Simulation summary

r²SCAN predicts that Cu₂MnSnS₄ [Aem2, orthorhombic] has a magnetic moment of 0.60 μB/atom. Experiment gives Cu2MnSnS4 (I-42m) a saturation moment per atom of 0.5875 μB (in a saturating field, 1.4 K, vibrating-sample magnetometry). rSCAN gives PtN₂O₂ [R-3m, rhombohedral] (remark: doubtful: it includes the strain energy of another functional's geometry) a formation energy of -0.33 eV/atom. PBEsol predicts that LiB [P6₃/mmc, hexagonal] (on the lattice of RhB) (remark: doubtful; without LO-TO splitting) has a highest zone-center phonon of 628 cm-1. PBEsol predicts that NaNbWO₆ [P-42₁m, tetragonal] (+1% biaxial strain in the (001) plane) has a volume of 12.5 Å³/atom.